Computed values

trigonal AlBNP (P3m1), -1% biaxial strain parallel to (0001) by PET-OMat-S (machine-learned potential) (remark: without LO-TO splitting) → highest phonon wavenumber at q = 0 (without LO–TO splitting) 848 cm^-1
B3 aluminum antimonide, -3% uniaxial strain parallel to [001] by DFT-PBEsol (remark: without LO-TO splitting) → highest phonon wavenumber at q = 0 (without LO–TO splitting) 315 cm^-1 [experimental value: unstrained AlSb (F-43m): highest zone-centre phonon = 319 cm⁻¹ (infrared reststrahlen reflectivity)]
tetragonal InPS4 (I-4), -1% biaxial strain parallel to (001) by DFT-PBE (remark: without LO-TO splitting) → highest phonon wavenumber at q = 0 (without LO–TO splitting) 526 cm^-1
monoclinic BiBr (bismuth monobromide) (C2/m), using the BiI cell parameters by rVV10 (remark: without LO-TO splitting) → highest phonon wavenumber at q = 0 (without LO–TO splitting) 131 cm^-1
beta-magnesium dichloride (P-3m1), +1% biaxial strain parallel to (0001) by r2SCAN+D3(BJ) (remark: without LO-TO splitting) → highest phonon wavenumber at q = 0 (without LO–TO splitting) 343 cm^-1
monoclinic C8SiSn (Cm) by DFT-PBEsol (remark: without LO-TO splitting) → highest phonon wavenumber at q = 0 (without LO–TO splitting) 1119 cm^-1
trigonal MgO4Zn3 (P3m1), -2.4% biaxial strain parallel to (11-20) by DFT-PBEsol (remark: without LO-TO splitting) → highest phonon wavenumber at q = 0 (without LO–TO splitting) 588 cm^-1
orthorhombic SSe3TeZn5 (Imm2) by PET-OMAD-S (machine-learned potential) (remark: without LO-TO splitting) → highest phonon wavenumber at q = 0 (without LO–TO splitting) 289 cm^-1
orthorhombic Ge3N8Si3 (Imm2) by DFT-PBE (remark: without LO-TO splitting) → highest phonon wavenumber at q = 0 (without LO–TO splitting) 881 cm^-1
rhombohedral C3Nb2Ta (R32), uniaxially strained by +3% along [0001], zero transverse strain by DFT-PBEsol (remark: without LO-TO splitting) → highest phonon wavenumber at q = 0 (without LO–TO splitting) 494 cm^-1
tetragonal hafnia by DFT-PBE (remark: without LO-TO splitting) → highest phonon wavenumber at q = 0 (without LO–TO splitting) 660 cm^-1 [experimental value: HfO2 (P21/c): highest zone-centre phonon = 773 cm⁻¹ (Raman scattering)]
hexagonal MoP (molybdenum phosphide) (P-6m2), shear strain of +3.38% between the [1-100] and [11-20] directions by DFT-PBE (remark: without LO-TO splitting) → highest phonon wavenumber at q = 0 (without LO–TO splitting) 400 cm^-1 [experimental value: unstrained MoP (P-6m2): highest zone-centre phonon = 409 cm⁻¹ (single crystal, Raman at room temperature)]
hcp lithium metal (P63/mmc), shear strain of +5.4% between the [11-20] and [1-100] directions by MEAM (force field) (remark: without LO-TO splitting) → highest phonon wavenumber at q = 0 (without LO–TO splitting) 252 cm^-1
hexagonal MoS2Se2W (P-6m2), (0001) biaxial strain, ε∥ = -3.6%, ε⊥ = 0 by GFN1-xTB (tight binding) (remark: doubtful: it relaxed to a cell whose proportions differ from the given one's by over 8%; without LO-TO splitting) → highest phonon wavenumber at q = 0 (without LO–TO splitting) 459 cm^-1
InAl2AsBi2 (Cm), on the lattice of InAl2AsSb2 by PET-MAD-S 1.6 (machine-learned potential) (remark: without LO-TO splitting) → highest phonon wavenumber at q = 0 (without LO–TO splitting) 357 cm^-1
trigonal Ge3SnZr4 (P3m1) by PET-MAD-S 1.6 (machine-learned potential) (remark: without LO-TO splitting) → highest phonon wavenumber at q = 0 (without LO–TO splitting) 244 cm^-1